DFT results

Task: estimate the r2SCAN+U result for Ba3Cr4AsP8O32 (P1, No. 1) (remark: the magnetic order is undecided).
Answer: maximum local magnetic moment 2.33 μB, saturation magnetization 0.17 T and lowest energy among non-FM spin configurations, referenced to FM 0.0 meV per magnetic atom

Experiment gives Nb4Ba5O15 (P-3m1) an optical gap of 3.91 eV (at an unstated temperature, from the onset of diffuse reflectance, on a powder).
Q: What does an optimally tuned hybrid with spin-orbit coupling give for hexagonal perovskite Nb4Ba5O15?
A: The calculated electronic band gap is 4.6 eV.

Task: estimate the r2SCAN result for Zn2Au4Y3 (Amm2, No. 38).
Answer: net magnetization 0.0 μ_B/atom

Q: What does r2SCAN give for Co3Mn4 (I4/mmm, No. 139)?
A: The formation energy from the elements is -0.2 eV atom⁻¹.

Q: What does HSE06 give for In2S5 (C2/m, No. 12)?
A: The calculated smallest direct gap is 2.04 eV.

Q: What does r2SCAN give for Ba2MgO3 (C2/c)?
A: The volume is 18 Å³/atom.

Task: estimate the the study of a defect (r2SCAN+rVV10, against HSE06's band edges) result for a Li_{i} center in ordered In0.875Al0.125Sb (F-43m, No. 216).
Answer: defect formation energy at mid-gap under the most favorable growth conditions 0.07 eV and energy to form the interstitial from its elemental reservoir at a mid-gap Fermi level -0.80 eV

Q: What does r2SCAN+rVV10 give for BiAu (P63/mmc, No. 194)?
A: The density is 13.37 g/cm³, the ΔE vs. competing phases is -1 meV/atom, the cohesive energy is 3.18 eV atom⁻¹ and the density of states at the Fermi level is 0.41 per eV per atom.

Q: What does r2SCAN+rVV10 give for Cu3Pd2La3 (Cmcm, No. 63)?
A: The density is 7.67 g/cm³, the ΔE vs. competing phases is 35 meV/atom, the cohesive energy is 4.70 eV atom⁻¹ and the density of states at the Fermi level is 0.64 per eV per atom.

Q: What does r2SCAN give for the (118) surface of CuGa7As6Te2 (P-4m2)?
A: The γ_surf is 0.6 J/m^2.

Q: What does r2SCAN+U give for Ca8TaMo15O32 (C2)?
A: The modulus of elasticity in shear is 40 GPa and the Young's modulus (Y) is 107 GPa.

Experiment gives GeTe (Fm-3m) a volume of 27.27 Å³/atom (diffraction).
Task: estimate the r2SCAN+rVV10 result for orthorhombic germanium(II) telluride.
Answer: volume 27 Å³/atom

Q: What does r2SCAN+rVV10 give for Tb2AuSb4 (P-4m2)?
A: The modulus of elasticity in shear is 33 GPa and the Young's modulus (Y) is 85 GPa.

Q: What does r2SCAN give for PdGeTe (Pca21, No. 29)?
A: The volume is 21 Å³/atom.

Q: What does PBEsol give for Pd2Li2H (P4/mmm, No. 123)?
A: The density is 6.69 g/cm³, the ΔE vs. competing phases is 14 meV/atom and the density of states at the Fermi level is 0.29 per eV per atom.

Q: What does r2SCAN give for Hf2PbC (hafnium lead carbide) (P63/mmc, No. 194)?
A: The density is 13.32 g/cm³, the ΔE vs. competing phases is -40 meV/atom, the cohesive energy is 6.51 eV atom⁻¹ and the density of states at the Fermi level is 0.36 per eV per atom.

Q: What does r2SCAN give for the (100) surface of BaPd3Sn (Imma)?
A: The hydrogen adsorption energy calculated with the r²SCAN functional is -0.99 eV.

Q: What does r2SCANh give for Ir7Bi8SbO32 (P1, No. 1)?
A: The formation energy from the elements is -1.0 eV atom⁻¹.

Task: estimate the r2SCAN+rVV10 result for MgNaAs (P4/nmm, No. 129).
Answer: bulk modulus B 38 GPa

Task: estimate the r2SCAN+rVV10 result for RhMoP (Pnma, No. 62).
Answer: degree of elongation of the equilibrium particle shape 1.03, flatness of the crystal's equilibrium form 1.05, proportion of the equilibrium particle surface occupied by the dominant facet type 34 %, Wulff-averaged surface energy 2.46 J/m^2, formation energy E_f of 5 nm NPs -0.397 eV atom⁻¹ and sphericity Ψ of the equilibrium particle shape 0.95

Q: What does HSE06 give for BaSr2MgSi2O8 (P-3m1)?
A: The minimum direct CB1–CB2 splitting near the CBM (HSE06, up to 5 eV) is 0.61 eV.

Task: estimate the r2SCAN result for TbPdGa2 (Cmcm).
Answer: formation energy from the elements -0.9 eV atom⁻¹

Task: estimate the HSE06 result for Y3Ge6N11 (P4bm, No. 100).
Answer: calculated electronic band gap 4.1 eV

Task: estimate the r2SCAN result for Cu3TbTe3 (R-3, No. 148).
Answer: bulk modulus B 53 GPa

Task: estimate the r2SCAN result for Al3La2Si (Pmm2, No. 25).
Answer: volume 24 Å³/atom

Q: What does band alignment (HSE06, as a correction to r2SCAN+rVV10) give for the (001) face of ordered CuAlTe0.5Se1.5 (C2, No. 5)?
A: The CBM energy above the H⁺/H₂ level at pH 7 (HSE06) is 0.34 eV, the depth of the valence band edge below the water oxidation level at pH 7 with the HSE06 hybrid functional is 0.55 eV and the HSE06 limiting driving force for water splitting at pH 7 on the most stable surface is 0.34 eV.

Experiment gives KCu2VSe4 (Ama2) a volume of 24.37 Å³/atom (293 K, diffraction).
Q: What does r2SCAN+rVV10 give for KCu2VSe4 (Ama2)?
A: The volume is 24 Å³/atom.

Q: What does r2SCAN give for a P_{i} center in PtBaSi2 (Pmmn, No. 59)?
A: The binding energy of a single interstitial P atom is -1.07 eV, the ΔV_rel(P_i) is 22.0 Å3 and the change in total magnetic moment of the cell on adding one P atom is 0.00 μB.

Task: estimate the r2SCAN with independent particles and HSE06's gap result for Sc4Ba3O9 (R-3, No. 148) (gap: HSE06, wavelength: 589, thickness: 500).
Answer: polarization-dependent absorption edge shift 0.05 eV, α(589 nm) 0.00 per μm, theoretical maximum solar cell efficiency for a film 500 nm thick 0.0 %, independent-particle electronic dielectric constant 4.02 and Abbe coefficient 36.6

Task: estimate the r2SCAN result for Nb2Y2C3 (R-3m, No. 166).
Answer: volume 15 Å³/atom

Q: What does r2SCAN give for the (30-1) face of Ni7Cr3 (C2/m, No. 12)?
A: The γ_surf is 2.5 J/m^2.

Task: estimate the r2SCAN+rVV10 result for the (01-11) surface of Pt2In3 (P-3m1).
Answer: WF 4.3 eV